First-principles data

Crystal  Symmetry  System  Theory  Remark  Result  experiment
Mo2AlN  P-6m2, hexagonal  -  r2SCAN  -  E_f -0.35 eV/atom  -
Mg4NiPdAl2  P-6m2, hexagonal  superlattice, 1/1 stacking  EAM (force field)  -  elastic Debye temperature θ_D 276.2 K  -
HfNbMn2  P4/mmm  -  LDA  doubtful: it includes the strain energy of another functional's geometry  E_f -0.15 eV/atom  -
BaSrOTe  Pma2, orthorhombic  superlattice, 2/2 stacking  r2SCAN  -  calculated band-gap energy 2.26 eV  -
CsTbS2  R-3m, rhombohedral  -  PBEsol  -  unit-cell parameter a 4.061 angstrom; c lattice constant 23.76 angstrom; D_calc 5.227 g/cc; average nearest-neighbor distance ⟨d_NN⟩ 2.926 angstrom; avg. distance from Tb to its 6 NNs 2.757 angstrom  a = 4.102, c = 24.004 Å
AgGa2S3Br  Cm, monoclinic  -  HSE06  -  average electron effective mass 0.25 m₀  -
Cs2NiRhS4  P2/m, monoclinic  superlattice, 1/1 stacking  r2SCAN  -  avg. distance from Rh to its 6 NNs 2.415 angstrom; avg. distance from Ni to its 6 NNs 2.430 angstrom  -
BaSrCaMgCd2Sb2As2  Cm  1 + 1 superlattice  r2SCAN  -  average electron effective mass 0.38 m₀  -
CsCl-type RhIn  -  -  HSE06  doubtful: it includes the strain energy of another functional's geometry  E_f -0.66 eV/atom  -
MgZr2  R-3m  -  HSE06  doubtful: it includes the strain energy of another functional's geometry  E_f 0.02 eV/atom  -
ordered Mo0.5W0.5Al5  P321, trigonal  superlattice, 2/2 stacking  rSCAN  -  density of states within about 0.4 eV of the Fermi energy 0.176 states/eV per atom  -
YGe2  I41/amd, tetragonal  -  LDA  doubtful: it includes the strain energy of another functional's geometry  E_f -0.60 eV/atom  -